Calculated properties

α-elemental tin / r2SCAN+rVV10 / average volume per atom: 34.9 Å^3/atom; vs experiment: volume = 34.19 Å³/atom (diffraction)
GaVTe4 (P2/m) / PBE+D3(BJ) / average volume per atom: 25.6 Å^3/atom
orthorhombic stannous oxide (SnO) (Pmn21) / PBE+D3(BJ) / average volume per atom: 18.5 Å^3/atom; vs experiment: SnO (P4/nmm): volume = 18.13 Å³/atom (296 K, diffraction)
tetragonal ordered Sn0.0625Ge0.0625Si0.875 (P-42m), +4.5% [001] uniaxial strain / r2SCAN / average volume per atom: 21.5 Å^3/atom
trigonal HfSiC2 (P3m1) / PBE / average volume per atom: 13.2 Å^3/atom
tetragonal ordered GaP0.8As0.2 (I-4m2) / PET-MAD-S 1.6 (machine-learned potential) / average volume per atom: 20.7 Å^3/atom
cubic CuHg3 (Fm-3m) / PBEsol / average volume per atom: 19.3 Å^3/atom
zinc-blende boron monophosphide, under biaxial strain of -1.2% in the (110) plane / LDA / average volume per atom: 11.1 Å^3/atom; vs experiment: unstrained BP (F-43m): volume = 11.77 Å³/atom (diffraction)
orthorhombic K2AgSb (Cmcm) / PET-OMAD-S (machine-learned potential) / average volume per atom: 33.0 Å^3/atom; vs experiment: K2AgSb (C2221): volume = 33.97 Å³/atom (diffraction)
orthorhombic AlB5N6 (Amm2) / PBE+D3(BJ) / average volume per atom: 9.9 Å^3/atom
karrooite (magnesium dititanate) / rigid-ion Morse (force field) / average volume per atom: 11.7 Å^3/atom; vs experiment: volume = 11.37 Å³/atom (diffraction)
tetragonal ordered Sr0.5Ca0.5CuO2 (P4/mmm) / AM05 / average volume per atom: 12.4 Å^3/atom
InAl2P2Sb (P3m1) / PBE / average volume per atom: 25.6 Å^3/atom
cubic perovskite yttrium monoaluminate / r2SCAN / average volume per atom: 10.0 Å^3/atom; vs experiment: YAlO3 (P63/mmc): volume = 12.34 Å³/atom (diffraction)
orthorhombic Nb4CAs3 (Pmmm) / PBEsol / average volume per atom: 16.4 Å^3/atom
hexagonal La2Sc2Si3 (P-6m2), P = 1.5 GPa / PBE / average volume per atom: 28.3 Å^3/atom
MgCdZn2Se4 (Cm) / SevenNet-0 (machine-learned potential) / average volume per atom: 26.0 Å^3/atom
hexagonal HgSnN2 (P-6m2) / vdW-DF / average volume per atom: 19.4 Å^3/atom
orthorhombic lanthanum scandium oxide (Pnma) / PBE / average volume per atom: 13.6 Å^3/atom; vs experiment: volume = 13.31 Å³/atom (diffraction)
MgZn2O3 (Cmc21) / MACE-MPA-0 (machine-learned potential) / average volume per atom: 12.3 Å^3/atom
Ta4InTe4Se4 (F-43m) / MACE-MPA-0 (machine-learned potential) / average volume per atom: 26.8 Å^3/atom
rhombohedral ordered In0.5Ga0.5As0.5Sb0.5 (R3m) / PET-OMat-S (machine-learned potential) / average volume per atom: 29.8 Å^3/atom
trigonal MnCo2 (P-3m1), P = 2.5 GPa / PW91 / average volume per atom: 10.3 Å^3/atom
rhombohedral NaCu3O2 (R-3m) / PBE / average volume per atom: 15.0 Å^3/atom